Calculated properties

## body-centered cubic K
revTPSS results
cell length a: 5.320 Å
expt.: a = 5.33 Å (bcc, 300 K)

## LuCoC₂ (Amm2, #38)
vdW-DF-cx results
cell length a: 3.393 Å
b lattice parameter: 4.452 Å
c: 5.897 Å
expt.: a = 3.423, b = 4.489, c = 5.992 Å (orthorhombic CeNiC2-type, 298 K, Amm2 setting, single crystal XRD, on the paper's own axes)

## pyrite-type NiS₂ (Pa3̄, #205)
GGA-PBE results
cell length a: 5.638 Å
expt.: a = 5.677 Å (pyrite type, stoichiometric synthetic sample, X-ray powder diffraction)

## Sm2Mn3Sb4S12 (C2/m)
r2SCAN+rVV10 results
cell length a: 19.869 Å
b lattice parameter: 3.852 Å
c: 14.787 Å
interaxial angle β: 126.69 °

## Ti4O7 (P-1)
GGA-PBE results
cell length a: 5.625 Å
b lattice parameter: 6.947 Å
c: 7.170 Å
angle between the b and c axes: 64.19 °
interaxial angle β: 71.05 °
unit-cell parameter γ: 75.07 °
expt.: a = 5.593 Å (X-ray diffraction, on the paper's own axes)

## HfAg (P4/nmm)
r2SCAN+rVV10 results
cell length a: 3.410 Å
c: 6.555 Å

## rock-salt NbC (Fm-3m)
GGA-PBEsol results
cell length a: 4.450 Å
expt.: a = 4.47 Å (fcc, 298 K)

## NdPt₂ (Fd3̄m, #227)
r²SCAN results
cell length a: 7.757 Å
expt.: a = 7.694 Å (C15 Cu2Mg type)

## tetragonal FeTe (P4/nmm)
optB88-vdW results
cell length a: 3.751 Å
c: 6.524 Å
expt.: a = 3.827, c = 6.293 Å (295 K, powder X-ray diffraction)

## Tl₂CdSnSe₄ (I4̄2m, #121)
HSEsol results
cell length a: 8.004 Å
c: 6.836 Å
expt.: a = 8.049, c = 6.857 Å (polycrystal, powder X-ray diffraction)

## half-Heusler MnNiSb (F-43m)
B3LYP results
cell length a: 6.008 Å
expt.: a = 5.925 Å (C1b half-Heusler)

## rutile-type FeF₂
r2SCAN+U results
cell length a: 4.704 Å
c: 3.322 Å
expt.: a = 4.7, c = 3.3 Å (rutile)

## L21 Cu₂MnAl
MS2 results
cell length a: 5.873 Å
expt.: a = 5.96 Å (bcc, 298 K)

## H₃PO₄ (P2₁/c, #14)
r2SCAN0 results
cell length a: 5.750 Å
b lattice parameter: 4.775 Å
c: 11.683 Å
interaxial angle β: 95.89 °

## FeB-type HfSi
PBE+D3 results
cell length a: 6.825 Å
b lattice parameter: 3.750 Å
c: 5.203 Å
expt.: a = 6.889, b = 3.772, c = 5.223 Å (diffraction, on the paper's own axes)

## chalcopyrite CuInS₂
SCAN results
cell length a: 5.511 Å
c: 11.095 Å
expt.: a = 5.528, c = 11.08 Å (chalcopyrite, 298 K)

## Li₃Al₂ (R3̄m, #166)
BLYP results
cell length a: 4.493 Å
c: 14.235 Å
expt.: a = 4.482, c = 14.18 Å (powder X-ray diffraction)

## lawsonite (CaAl₂Si₂O₇(OH)₂·H₂O) (Cmcm, #63)
revTPSS results
cell length a: 5.851 Å
b lattice parameter: 8.853 Å
c: 13.185 Å
expt.: a = 5.847, b = 8.79, c = 13.128 Å (295 K, diffraction, on the paper's own axes)

## Ba₂BiInSe₅ (Cmc2₁, #36)
optB88-vdW results
cell length a: 4.358 Å
b lattice parameter: 19.251 Å
c: 13.265 Å
expt.: a = 4.328, b = 19.117, c = 13.181 Å (293 K, diffraction, on the paper's own axes)

## BaSnS2 (P21/c)
DFT-LDA results
cell length a: 5.988 Å
b lattice parameter: 11.826 Å
c: 6.129 Å
interaxial angle β: 97.66 °
expt.: a = 6.092, b = 12.162, c = 6.246 Å (monoclinic, P21/c setting, powder XRD, on the paper's own axes)

## Tl₂TeBr₆ (P4/mnc, #128)
HSE results
cell length a: 7.576 Å
c: 11.181 Å
expt.: a = 7.468 Å (X-ray powder diffraction)

## Tl₂CeP₂S₇ (P2₁/c, #14)
rev-vdW-DF2 results
cell length a: 9.230 Å
b lattice parameter: 6.722 Å
c: 20.470 Å
interaxial angle β: 108.00 °

## tetragonal Na3PS4 (P-421c)
revPBE+D3 results
cell length a: 6.779 Å
c: 6.880 Å
expt.: a = 6.954, c = 7.088 Å (298 K, powder XRD)

## alpha-Sm
PBE+D3 results
cell length a: 3.597 Å
c: 25.912 Å
expt.: a = 3.629, c = 26.207 Å (rhombohedral, ABABCBCAC stacking, 298 K, hexagonal axes)

## Ba₂V₂Te₂O₁₁ (P2₁/m, #11)
r2SCAN0 results
cell length a: 7.502 Å
b lattice parameter: 7.641 Å
c: 9.598 Å
interaxial angle β: 93.93 °

## CuInTe2 (I-42d)
HSE results
cell length a: 6.248 Å
c: 12.533 Å
expt.: a = 6.17 Å (298 K)

## Hg₃Se₂Br₂ (C2/m, #12)
revPBE+D3 results
cell length a: 17.433 Å
b lattice parameter: 9.150 Å
c: 9.987 Å
interaxial angle β: 90.36 °
expt.: a = 17.529, b = 9.408, c = 9.775 Å (on the paper's own axes)

## natalyite (NaVSi₂O₆)
GGA-PBE results
cell length a: 9.783 Å
b lattice parameter: 8.790 Å
c: 5.349 Å
interaxial angle β: 106.67 °
expt.: a = 9.634, b = 8.741, c = 5.296 Å (on the paper's own axes)

## demicheleite-(Cl) (BiSCl)
revPBE+D3 results
cell length a: 7.756 Å
b lattice parameter: 3.986 Å
c: 9.549 Å
expt.: a = 7.75, b = 3.994, c = 9.976 Å (powder X-ray diffraction, on the paper's own axes)

## LiCaAlF₆ (LiCAF)
vdW-DF-cx results
cell length a: 5.039 Å
c: 9.652 Å
expt.: a = 5.008, c = 9.643 Å

## stibiocolumbite (NbSbO₄)
PBE0 results
cell length a: 5.577 Å
b lattice parameter: 4.971 Å
c: 11.869 Å
expt.: a = 5.557, b = 4.932, c = 11.795 Å (diffraction, on the paper's own axes)

## chalcopyrite CuGaS2 (I-42d)
PBE+D3 results
cell length a: 5.302 Å
c: 10.506 Å
expt.: a = 5.356, c = 10.43 Å (chalcopyrite)